Simulation summary

SiO₂, (110)-oriented film, roughly 12 angstroms thick by PBE0@PBE => calculated E_g 6.59 eV
Ge₃Si₅ (space group Cm) by PBE0 => calculated E_g 1.84 eV
ZnCd₂SSe₂ (space group I-4m2), (100) slab, 4.2-Å-thick slab by HSE06@PBE => calculated E_g 2.86 eV
WMo2S3Se3 (space group Cm) by r²SCAN+rVV10 => calculated E_g 0.82 eV
Ti₂PbCaO₆ (space group Pmm2) by PBE => calculated E_g 2.32 eV
Zn₄Se₂TeS (space group I-42m) by HSE06@PBE => calculated E_g 2.28 eV
WMoS2Se2 (space group Cm), sheet, 1 layer by HSE06@PBE => calculated E_g 2.07 eV [observed: WMoS2Se2 (alloy, P63/mmc): optical gap 1.74 eV (nanostructure, UV-Vis absorbance)]
HfTi₂CN₂ (space group Imm2), (010) slab, 4.3-Å-thick slab by RPBE => calculated E_g 0.00 eV